Computed values

formula  space group  case  method  remark  result  expt.
LaNbO6Ti  C2, No. 5  -  HSE06  -  theoretical Eg^dir 5.00 eV  -
LiAl(SO4)2  P-4  compare: mixture  RPBE against the same mixture  -  RPBE energy relative to the mixture of competing phases -12 meV per atom  -
Mn2O13V4  P-1, No. 2  -  r2SCAN+U  -  theoretical bandgap energy 1.96 eV  -
Li4MgO3  C2221, No. 20  -  r2SCAN  -  magnetic moment 0.00 Bohr magnetons per atom  -
NiB2S2  P-3m1  -  PBE  -  magnetic moment 0.00 Bohr magnetons per atom  -
BaBiRh  P63/mmc, No. 194  -  PBE  -  mass density 7.94 g/cm³; decomposition energy (negative if stable) 134 meV per atom; E_coh 3.85 eV per atom; DOS at EF 1.23 per eV per atom  -
K2Ni2F9  P-3m1  -  r2SCAN+U  -  maximum local moment m_max 0.66 Bohr magnetons; volume magnetization μ0M 0.06 T; energy by which FM order is favored over the best competing order 1 meV per magnetic atom  -
Cs3S4Ti  Pmm2, No. 25  -  r2SCAN+rVV10  -  E_form -1.51 eV per atom  -
AlF6Hg2Sc  Fm-3m, No. 225  -  r2SCAN  -  E_form -2.84 eV per atom  -
MnFe3CoIr3  R-3m  -  r2SCAN  -  atomic volume 13.3 Å^3/atom  -
CsNi3O6  R-3, No. 148  -  r2SCAN  -  atomic volume 14.5 Å^3/atom  -
RhPd2Be2  I4/mmm  -  r2SCAN  -  mass density 9.50 g/cm³; E_coh 4.78 eV per atom; DOS at EF 0.504 per eV per atom  -
caesium hexafluorosilicate (Cs2SiF6)  Fm-3m, No. 225  -  PBE  -  atomic volume 20.9 Å^3/atom  volume 19.52 Å³/atom (diffraction)
Cu2MnO5  Cc, No. 9  -  r2SCAN+U  -  mass density 5.71 g/cm³  -
potassium metaborate (KBO2)  R-3c, No. 167  -  HSE06  -  theoretical Eg^dir 5.98 eV  -
barium tetraphosphate (Ba3P4O13)  P-1, No. 2  -  PBE  -  mass density 3.66 g/cm³; decomposition energy (negative if stable) 110 meV per atom; E_coh 5.56 eV per atom  Ba3P4O13 (phase not stated): density 4.1 g/cm³ (Eu-doped)
Na5Ti3O8  R-3m  -  r2SCAN+rVV10  -  mass density 3.77 g/cm³; decomposition energy (negative if stable) 36 meV per atom; E_coh 5.38 eV per atom; DOS at EF 0.18 per eV per atom  -
Mo2SnTi  Ama2, No. 40  without spin polarization  r2SCAN  -  atomic volume 16.7 Å^3/atom  -
BPa2Rh6  Fm-3m, No. 225  -  r2SCAN  -  mass density 13.11 g/cm³; decomposition energy (negative if stable) -117 meV per atom; E_coh 6.71 eV per atom; DOS at EF 0.46 per eV per atom  -
Cl6LiMnW  R3, No. 146  -  r2SCAN+U  -  atomic volume 23.6 Å^3/atom  -
O3PbS2  P-1, No. 2  -  PBE  -  atomic volume 17.9 Å^3/atom  O3PbS2 (Pbca): volume 16.67 Å³/atom (293 K, diffraction)
B4LiO8Sm  P21212, No. 18  -  r2SCAN+rVV10  -  bulk modulus B 77 GPa  -
Cs2AgCrI6  P-3m1  -  r2SCAN+rVV10  -  mass density 5.07 g/cm³; decomposition energy (negative if stable) 13 meV per atom; E_coh 2.76 eV per atom  -
Br7PdSi  P-1, No. 2  -  r2SCAN+rVV10  -  theoretical bandgap energy 0.55 eV  -
CaNiSi  Pnma  no spin  r2SCAN  -  E_form -0.51 eV per atom  -
Cu2K6O5  C2/m, No. 12  -  r2SCAN  the magnetic order is undecided  maximum local moment m_max 0.53 Bohr magnetons; volume magnetization μ0M 0.00 T; energy by which FM order is favored over the best competing order -1 meV per magnetic atom  -
Cs6MgSi8  Pa-3, No. 205  -  r2SCAN  -  magnetic moment 0.00 Bohr magnetons per atom  -
aurous sulfide (Au2S)  Pn-3m, No. 224  -  HSEsol  -  theoretical Eg^dir 2.70 eV; mass density 9.80 g/cm³  density 11 g/cm³ (cubic, 298 K)
BLiO4Si  R3, No. 146  -  r2SCAN  -  E_form -2.74 eV per atom  -
AsBr5F3Sb  P1, No. 1  -  r2SCAN+rVV10  -  mass density 3.94 g/cm³; decomposition energy (negative if stable) 57 meV per atom; E_coh 2.74 eV per atom  -
HgPbYb  P63/mmc, No. 194  -  r2SCAN  -  mass density 11.97 g/cm³; decomposition energy (negative if stable) 111 meV per atom; E_coh 2.17 eV per atom; DOS at EF 0.74 per eV per atom  -
AuCsNa2O2  Pnnm, No. 58  -  r2SCAN  -  theoretical Eg^dir 2.33 eV  -